Compound, Space group, System, observed, Functional, Remark, Volume [Å³ per atom]
monoclinic ZnAl2Se3S, Cm, -, -, LDA+U, -, 22
orthorhombic AlVO4, Cmcm, -, -, DFT (r2SCAN), -, 11
monoclinic Hf3ZrS8, P2/m, -, -, DFT (PBEsol), doubtful: two programs disagree under PBEsol, 22
trigonal CdIr2Sn2, P-3m1, +2% isotropic strain within the (0001) plane, -, hybrid DFT (HSE06), -, 20
tetragonal SnBr4, I-42m, -, SnBr4 (P21/c): volume = 38.96 Å³/atom (diffraction), PET-OMat-S+D3(BJ) (machine-learned potential), -, 37
tetragonal Zn2IBr3, P-4m2, -, -, DFT (r2SCAN), -, 27
monoclinic Sn2TiSe4Te2, C2/m, under 6 GPa, -, rVV10, -, 25
tetragonal AgPd, I4_1/amd, -, -, LAK, -, 18
TaAgAl, P4/nmm, -, -, DFT (PBEsol), -, 17
Ta3Nb5Pt2, Amm2, -, -, PET-MAD-S 1.6 (machine-learned potential), -, 17
monoclinic CuAlSTe, Cc, +2% isotropic strain within the (001) plane, -, DFT (r2SCAN), -, 23
XA-type Fe2CoSi, -, +1.5% isotropic strain within the (001) plane, -, DFT (PBEsol), -, 11
orthorhombic VP, Cmcm, -, VP (P63/mmc): volume = 13.62 Å³/atom (diffraction), hybrid DFT (HSE06), -, 12
tetragonal GaAl4N2Sb3, I-4m2, -, -, r2SCAN+SOC, -, 19
cubic double perovskite Sr2AlNbO6, -, -, -, DFT (LDA), -, 11
monoclinic Al4N3P, Pm, -, -, PET-OMat-S (machine-learned potential), -, 13
Ru4SnN2O, P-6m2, -, -, DFT (PBEsol), -, 12
Mg3AsCl3, Pm-3m, -, -, DFT (LDA), -, 20
tetragonal LiGaSiSe4, I-4, -, -, PET-OMAD-S (machine-learned potential), -, 24
In2Ga3As4Sb, R3m, -, -, DFT (LDA), -, 26
cubic LiAlC, F-43m, -, -, PET-OMat-S (machine-learned potential), -, 10
tetragonal MgYSn2, P4/mmm, -, -, DFT (r2SCAN), -, 25
monoclinic Ra4S3O, C2/m, -, -, DFT (PBEsol), -, 31
cubic MgSnF6, Fm-3m, under 4 GPa, -, DFT (PBEsol), -, 15
tetragonal WMoPd4, P4/mmm, -, -, EAM (force field), -, 16
cubic MgMn4Sn, F-43m, -, -, MACE-MPA-0 (machine-learned potential), -, 14
orthorhombic CaAg2SiSe4, I222, -, -, hybrid DFT (HSE06), -, 25
orthorhombic Y3GaSe2, Immm, -1% isotropic strain within the (001) plane, -, HSE03, -, 24
monoclinic Na3Ag2AuF6, C2/m, -1.6% isotropic strain within the (001) plane, -, SevenNet-0 (machine-learned potential), -, 16
tetragonal Cs2MoOF5, I4mm, -, -, WC, -, 20
ceria (CeO2), Fm-3m, -3% biaxial strain in the (110) plane, "unstrained CeO2 (Fm-3m): volume = 13.19 Å³/atom (295 K, diffraction)", DFT (PBEsol), -, 13
orthorhombic Ge3SnO8, Cmmm, -, -, DFT (r2SCAN), -, 10